DFT results

compound, space group, theory, remark, volume [Å³ per atom], lab value
spinel Cr₂MnS₄, Fd3̄m, PBE+D3, D3 may have made this false, 17.7, volume 18.45 Å³/atom (diffraction)